Calculated properties

crystal  space group  case  method  remark  bulk elastic modulus [GPa]  observed
MoTaO₄  P2₁/c  -  MACE-MPA-0 (machine-learned potential)  -  227  -
Al₂Ba  Fd-3m  -  MACE-MPA-0 (machine-learned potential)  -  34  -
W4Ti  I4/m  -  PET-OMAD-S (machine-learned potential)  -  248  -
Co  Fm-3m  -  SevenNet-0 (machine-learned potential)  -  122  bulk modulus = 182 GPa (300 K)
Sr2TiGeO6  Fm-3m  -  SevenNet-l3i5 (machine-learned potential)  -  168  -
Zr₈O₁₃  R-3  -  MACE-MPA-0 (machine-learned potential)  -  150  -
Fe4PbSi3  R3  -  MACE-MPA-0 (machine-learned potential)  -  141  -
Co₅Ti₃  Im-3m  -  SevenNet-l3i5 (machine-learned potential)  -  165  -
Ni₂Pt₃PdFe₂  Cmmm  -  EAM (force field)  -  205  -
BiLiI₄  C2/m  -  PBE+D3(BJ)  -  15  -
zinc-blende HfN  -  -  PET-OMAD-S (machine-learned potential)  -  194  HfN (rock salt, Fm-3m): bulk modulus = 306 GPa (from single-crystal elastic constants)
Hg₃Zn₃Se₂Te₄  P3m1  -  PBEsol  -  47  -
Hf4Al3C6  P63/mmc  -  MACE-MPA-0 (machine-learned potential)  -  236  -
CoIrSi₄  R-3m  -  PET-OMat-S (machine-learned potential)  -  167  -
ZnSiBi2  P3m1  -  PET-MAD-S 1.6 (machine-learned potential)  -  42  -
NiFe₇  C2/m  -  EAM (force field)  -  186  -
WTiSi₄  Amm2  -  MACE-MPA-0 (machine-learned potential)  doubtful: it relaxed to a cell whose proportions differ from the given one's by over 8%  141  -
InTe  P6₃/mmc  -  PBEsol+D3  -  30  InTe (I4/mcm): bulk modulus = 28.7 GPa (high-pressure diffraction)
In₆As₅N  P31m  -  PBEsol  -  64  -
rhombohedral graphite (C)  -  started as R-3m (form 1)  GFN1-xTB (tight binding)  -  181  C (diamond, Fd-3m): bulk modulus = 443 GPa
NbPbO₃  Pm-3m  -  SevenNet-l3i5 (machine-learned potential)  -  165  -
Rh₂Sb  Fm-3m  -  PBEsol  -  179  -
ordered Hf₀.₇₅Ti₀.₂₅Se₂  C2/m  -  PET-MAD-S 1.6 (machine-learned potential)  -  54  -
Fe2Co2Au3  I4mm  -  PET-OMat-S (machine-learned potential)  -  149  -
Al₂CoTi  P4/mmm  -  MACE-MPA-0 (machine-learned potential)  -  149  -
Nb2TaCN2  I4mm  -  SevenNet-l3i5 (machine-learned potential)  -  277  -
wurtzite GaAs  P6₃mc  -  r²SCAN  -  74  GaAs (cubic, F-43m): bulk modulus = 75 GPa
SnSi5  Amm2  -  PBE  -  75  -
VTaC₂  P6₃mc  -  PET-MAD-S 1.6 (machine-learned potential)  doubtful: the cell is unstable against strain in DFT  214  -
In2As2AlP5  R3m  -  PET-OMat-S (machine-learned potential)  -  55  -
ordered YSc₀.₅Ga₀.₅N₂  R-3m  -  MACE-MPA-0 (machine-learned potential)  -  175  -
Cd₃SSe₂  I-4m2  -  MACE-MPA-0 (machine-learned potential)  -  42  -